Task: estimate the GLLB-SC result for rhombohedral TaLi7O6 [R3] (+1% biaxial strain in the (10-10) plane, other dimensions held).
Answer: directionally averaged hole effective mass (harmonic mean) 1.512 m0

Task: estimate the LDA result for tetragonal Cd6ZnBa [P4/mmm] (+2% biaxial strain in the (110) plane).
Answer: electronic density of states near the Fermi level (within about 0.2 eV) 0.482 states/eV per atom, E_strained − E_unstrained 4.574 meV/atom and mean biaxial stress (tension positive) 1.575 GPa

Q: What does rev-vdW-DF2 give for tetragonal Sn2Pt5 [P4/mmm] (remark: doubtful: it includes the strain energy of another functional's geometry)?
A: The formation energy per atom is -0.4 eV/atom.

Q: What does rev-vdW-DF2 give for TaW3S7Te [P3m1]?
A: The mean atomic volume is 19 Å^3/atom.

Q: What does HSEsol give for orthorhombic tridymite (SiO2) [C2221] (-2% uniaxial strain along [100])?
A: The calculated bandgap is 7.4 eV.
Experimentally, unstrained SiO2 (phase not stated) has a band gap of 8.95 eV.

Q: What does mBEEF give for Ti3MnS6 [R-3]?
A: The electronic density of states near the Fermi level (within about 0.2 eV) is 0.343 states/eV per atom, the degree of spin polarisation around E_F is -37.32 % and the maximum local spin moment is 3.724 Bohr magnetons.

Task: estimate the r2SCAN result for tetragonal PbAlZn4Y4 [P4/m] (-1.6% biaxial strain in the (100) plane).
Answer: cell length c 4.417 Å, ρ 6.453 g/cm^3, average nearest-neighbor distance ⟨d_NN⟩ 2.739 Å, shortest center-to-vertex distance in the Zn coordination polyhedron 2.475 Å, largest Zn–ligand distance in the first coordination shell 3.148 Å and strain component in the direction normal to (100) 1.047 %

Task: estimate the PBEsol result for orthorhombic AgK2Cl [Cmcm] (+2.25% shear strain between [001] and [100]).
Answer: E_strained − E_unstrained 0.589 meV/atom and shear component of the stress tensor 0.253 GPa

Q: What does r2SCAN give for monoclinic HgMg4S4Te [Cm]?
A: The mean atomic volume is 25 Å^3/atom.

Task: estimate the r2SCAN result for post-aragonite CaCO3 [Pmmn].
Answer: mean atomic volume 11 Å^3/atom
In the lab, CaCO3 (R-3c) shows a volume of 12.26 Å³/atom (diffraction).

Task: estimate the HSE06+D3 result for trigonal Ga5In3Se5S3 [P3m1] (at 0.5 GPa).
Answer: lattice parameter a 3.785 Å, cell length c 32.41 Å, ρ 4.891 g/cm^3, average nearest-neighbor distance ⟨d_NN⟩ 2.474 Å, shortest center-to-vertex distance in the S coordination polyhedron 2.388 Å and largest S–ligand distance in the first coordination shell 2.493 Å

Task: estimate the HSE03 result for orthorhombic Ni3Fe8Mn [Pmmm] (at 5 GPa).
Answer: electronic density of states near the Fermi level (within about 0.4 eV) 0.323 states/eV per atom, degree of spin polarisation around E_F -23.70 % and maximum local spin moment 3.880 Bohr magnetons